Calculated properties

Li$_3$MgTaO$_5$ (No. 2) by hybrid DFT (HSE06) → calculated smallest direct band-gap energy E$_g$,dir 6.38 eV
K2CaY2Se5 (P2/m) by r²SCAN+rVV10 → calculated smallest direct band-gap energy E$_g$,dir 1.97 eV
TlFeF4 (P-62m) by r²SCAN+U+rVV10 → calculated smallest direct band-gap energy E$_g$,dir 3.33 eV
Pb$_2$WO$_5$ (No. 99) by hybrid DFT (HSE06) → calculated smallest direct band-gap energy E$_g$,dir 3.95 eV [lab value: Pb2WO5 (C2/c): band gap 3.4 eV (powder, UV/Vis reflectance edge)]
BaCaIrH$_5$ (No. 129) by hybrid DFT (HSE06) → calculated smallest direct band-gap energy E$_g$,dir 1.22 eV
RbBaBiF6 (P3) by hybrid DFT (HSE06) → calculated smallest direct band-gap energy E$_g$,dir 6.90 eV, mass density 5.72 g/cc
Ba$_3$W$_2$O$_9$ (No. 164) by hybrid DFT (HSE06) → calculated smallest direct band-gap energy E$_g$,dir 4.31 eV
IrTeBr (No. 12) by hybrid DFT (HSE06) → calculated smallest direct band-gap energy E$_g$,dir 1.81 eV
PbWO4 (I41/amd) by hybrid DFT (HSE06) → calculated smallest direct band-gap energy E$_g$,dir 4.67 eV [lab value: PbWO4 (I41/a): band gap 4.7 eV (thermoluminescence and photocurrent)]
SbOCl$_5$ (No. 2) by r²SCAN+D4 → calculated smallest direct band-gap energy E$_g$,dir 2.10 eV
Tl2AgGaF6 (Fm-3m) by hybrid DFT (HSE06) → calculated smallest direct band-gap energy E$_g$,dir 4.71 eV, mass density 7.01 g/cc
CdPoO$_3$ (No. 33) by hybrid DFT (HSE06) → calculated smallest direct band-gap energy E$_g$,dir 3.99 eV
V3Ga (Fm-3m) by DFT (r2SCAN) → calculated smallest direct band-gap energy E$_g$,dir 0.28 eV
LiSnP (No. 186) by hybrid DFT (HSE06) → calculated smallest direct band-gap energy E$_g$,dir 1.33 eV
pyrophyllite dehydroxylate (Al$_2$Si$_4$O$_{11}$) by DFT (PBE) → calculated smallest direct band-gap energy E$_g$,dir 4.24 eV
Na$_2$CrReO$_6$ (No. 14) by r²SCAN+U → calculated smallest direct band-gap energy E$_g$,dir 1.16 eV
TlSbSe$_2$ (No. 6) by hybrid DFT (HSE06) → calculated smallest direct band-gap energy E$_g$,dir 0.84 eV [lab value: TlSbSe2 (monoclinic, P21): band gap 0.82 eV (single crystal)]
BaAgSb (No. 194) by hybrid DFT (HSE06) → calculated smallest direct band-gap energy E$_g$,dir 1.01 eV, mass density 6.37 g/cc
barium platinum hydride (BaPtH4) (C2/c, #15) by hybrid DFT (HSE06) → calculated smallest direct band-gap energy E$_g$,dir 3.88 eV
CaCo4O5 (Pna21) by r²SCAN+U → calculated smallest direct band-gap energy E$_g$,dir 1.74 eV
CaIrReO$_6$ (No. 4) by r²SCAN+rVV10 → calculated smallest direct band-gap energy E$_g$,dir 0.75 eV
K$_3$ZnPH$_2$ (No. 8) by r²SCANh → calculated smallest direct band-gap energy E$_g$,dir 2.06 eV, mass density 2.13 g/cc
Sr$_2$RhH$_5$ (No. 31) by hybrid DFT (HSE06) → calculated smallest direct band-gap energy E$_g$,dir 1.43 eV
IrSbTe (P213) by hybrid DFT (HSE06) → calculated smallest direct band-gap energy E$_g$,dir 1.61 eV